[r²SCAN] Ru2InSi (P4/mmm): mean Bader charge on ruthenium atoms = -0.69 e, mean Bader charge on indium atoms = 0.54 e, mean Bader charge on silicon atoms = 0.83 e
[r2SCAN+U shifted to the HSE06 gap] triphylite (lithium ferrophosphate): photon energy hν at the 1 per micron onset of direct absorption = 4.88 eV, theoretical energy difference ΔE (absorption onset minus band gap) = 0.78 eV, photon energy hν at the 10 per micron onset of direct absorption = 5.91 eV, direct absorption coefficient at 589 nm = 0.00 per μm, ideal solar cell efficiency η (thickness L = 0.5 μm, direct absorption) = 0.0 %
[r2SCAN+rVV10] C21H14N2O2 (P-1): electron DOS mass m_de = 4.9 m_e, N_c at 300 K = 2.7e+20 per cm³, energy distance from the lowest conduction band to the next = 0.01 eV, hole effective mass m_p* = 4.3 m_e, DOS effective mass m*_DOS (holes) = 3.6 m_e, valence-band effective DOS at 300 K = 1.7e+20 per cm³
[r2SCAN+U] Ba4LaTi5O15 (C2/m): occupation n_3d per Ti atom = 1.9, band center ε_3d − E_F of occupied Ti states = -5.54 eV, occupation n_2p per O atom = 5.0, band center ε_2p − E_F of occupied O states = -4.82 eV
[r²SCAN] La2AgO (Cmcm): distance between the nearest lanthanum and oxygen atoms = 2.52 Å, d_NN(Ag–Ag) = 2.94 Å
[r2SCAN+rVV10] U2Se3S (C2/m): cell volume per atom = 27.8 Å3/atom
[r²SCAN] CuInHfS4 (Imma): magnitude of the In quadrupole coupling constant = 146 MHz, highest nuclear quadrupole resonance frequency of indium = 24.3 MHz, V_zz at the Hf nucleus = 3.91 ×10²¹ V/m², asymmetry parameter η of the Hf EFG tensor = 0.20, magnitude of the Hf quadrupole coupling constant = 319 MHz, highest nuclear quadrupole resonance frequency of hafnium = 68.0 MHz
[r2SCAN+rVV10] RbZnScBr6 (P312): electron DOS mass m_de = 2.3 m_e, N_c at 300 K = 8.8e+19 per cm³, energy distance from the lowest conduction band to the next = 0.37 eV, hole effective mass m_p* = 3.7 m_e, DOS effective mass m*_DOS (holes) = 8.1 m_e, valence-band effective DOS at 300 K = 5.8e+20 per cm³
[r²SCAN] Ti6CP2 (C2/m): elastic constant C44 = 121 GPa, elastic constant C55 = 106 GPa, elastic constant C66 = 118 GPa, elastic constant C15 = -8.5 GPa, elastic constant C25 = 3.1 GPa, elastic constant C35 = 10.5 GPa
[r²SCAN] Cu3NbSe2S2 (Cmm2): mean Bader charge on copper atoms = 0.42 e, mean Bader charge on niobium atoms = 1.63 e, mean Bader charge on selenium atoms = -0.65 e, mean Bader charge on sulfur atoms = -0.80 e
[r²SCAN] HfMo7 (Im-3m): elastic constant C11 = 445 GPa, elastic constant C12 = 148 GPa, elastic constant C44 = 88.3 GPa
[r2SCAN+rVV10] MgSe (P63/m): compression modulus = 37 GPa [experiment: MgSe (Fm-3m): bulk modulus 62.8 GPa (powder, energy-dispersive X-ray diffraction under pressure)]
[r2SCAN+rVV10] Na2HoYSe4 (P2/m): m_h* along b = 0.55 m_e, hole effective mass along the a axis = 0.55 m_e, hole effective mass perpendicular to the ab plane = 2.7 m_e
[r²SCAN] MgTiWO6 (P-31c): theoretical E_g^dir (with SOC) = 3.32 eV
[r²SCAN] CrThSe3 (Pnma): effective mass of electrons = 1.50 m_e
[r²SCAN] GeP7 (P21/c): ratio of bulk to shear moduli (K/G) = 1.48, longitudinal wave velocity = 4.60 km/s, transverse acoustic velocity = 2.74 km/s, average sound velocity = 3.03 km/s, Debye characteristic temperature = 324 K, minimum lattice thermal conductivity = 0.72 W/m·K